Computed values

formula & symmetry & case & method & remark & result & experimental value \\
\hline
AlBAs$_{2}$ & R3m, No. 160 & +3% axial strain in the [0001] direction & PET-OMAD-S (machine-learned potential) & - & atomic volume 18.5 Å3/atom & - \\
ZrHfSiO6 & P2 & at 1.5 GPa & optB88-vdW & - & theoretical direct band gap 4.730 eV & - \\
Gd$_{2}$O$_{3}$ & Ia$\bar{3}$, No. 206 & - & MACE-MPA-0 (machine-learned potential) & - & formation energy per atom -3.64 eV/atom & formation enthalpy -1819.6 kJ/mol (298.15 K) \\
ScGaO3 & R3c & on the lattice of InGaO3 & PET-OMAD-S (machine-learned potential) & - & bulk modulus B 144 GPa & - \\
Ta5TiC6 & Cmmm & - & PBEsol & doubtful & density of electronic states g(E) within roughly 0.4 eV on either side of the Fermi level 0.304 states/eV per atom & - \\
chalcopyrite CuInSe$_{2}$ & - & - & PBE0 & - & theoretical VBM–CBM gap 1.05 eV & band gap 1.04 eV (chalcopyrite) \\
Sr$_{2}$ZrTiO$_{6}$ & I4/m, No. 87 & under biaxial strain of -1.5% in the (110) plane & PBEsol & - & atomic volume 12.5 Å3/atom & - \\
Sr3ZrTi2O9 & P-3m1 & -1.5% uniaxial strain along [0001] & LDA & - & average transverse strain 0.431 % & - \\
W$_{2}$Se$_{3}$S & - & 2D form & HSE06 & doubtful & ionization energy 5.76 eV & - \\
ZnO & P4$_{2}$/mnm, No. 136 & - & PW91 & - & atomic volume 12.7 Å3/atom & ZnO (P63mc): volume 11.80 Å³/atom (diffraction) \\
Sc$_{6}$MgCdC$_{2}$ & Fm$\bar{3}$m, No. 225 & under biaxial strain of +1.5% in the (001) plane & PBEsol & - & density of electronic states g(E) within roughly 0.2 eV on either side of the Fermi level 1.284 states/eV per atom; elastic strain energy 2.730 meV per atom; average in-plane normal stress (+ tensile, − compressive) 2.060 GPa & - \\
CsSnI$_{2}$Br & P4/mmm, No. 123 & under biaxial strain of +0.8% in the (001) plane & PBE & - & atomic volume 47.6 Å3/atom & - \\
TiC & P63/mmc & - & revPBE & - & density of electronic states g(E) within roughly 0.2 eV on either side of the Fermi level 0.126 states/eV per atom & - \\
MgHgTe$_{2}$ & Fd$\bar{3}$m, No. 227 & - & PET-MAD-S 1.6 (machine-learned potential) & - & formation energy per atom -0.48 eV/atom & - \\
Hf$_{2}$ZrNiSi$_{4}$ & Pm, No. 6 & - & r²SCAN & - & formation energy per atom -0.60 eV/atom & - \\
MnFeCoSn & F$\bar{4}$3m, No. 216 & -2.25% axial strain in the [110] direction & PBEsol & - & atomic volume 12.6 Å3/atom & - \\
cinnabar-type HgTe & - & external pressure of 1 GPa & rev-vdW-DF2 & - & theoretical VBM–CBM gap 0.38 eV & HgTe (zincblende, F-43m) at ambient pressure: band gap 0.0 eV (298 K, zero-gap, direct) \\
YSc$_{3}$InN$_{5}$ & Imm2, No. 44 & external pressure of 15 GPa & r²SCAN & - & theoretical VBM–CBM gap 1.01 eV & - \\
MgCdGa$_{4}$O$_{8}$ & F$\bar{4}$3m, No. 216 & - & HSE06@PBE & - & theoretical direct band gap 3.633 eV & - \\
Ge$_{2}$SSe & P2$_{1}$/m, No. 11 & -0.8% axial strain in the [100] direction & rev-vdW-DF2 & - & longest center-to-vertex distance in the S coordination polyhedron 2.495 Å; average transverse strain 0.210 % & - \\
β-GaSe & P6$_{3}$/mmc, No. 194 & under biaxial strain of +1.6% in the (0001) plane & PBEsol & - & theoretical VBM–CBM gap 0.40 eV & unstrained GaSe (P63/mmc): band gap 2.0 eV \\
CdHgSTe & P3m1, No. 156 & under biaxial strain of +0.8% in the (0001) plane & PBE & - & atomic volume 32.1 Å3/atom & - \\
Li$_{2}$TaVO$_{6}$ & R3, No. 146 & +3% axial strain in the [0001] direction & PBE & doubtful & CBM effective mass 3.40 m0 & - \\
NbMnCoAl & F$\bar{4}$3m, No. 216 & - & PW91 & doubtful: the gap is so narrow that the bands may be crossed or inverted & theoretical VBM–CBM gap 0.12 eV & - \\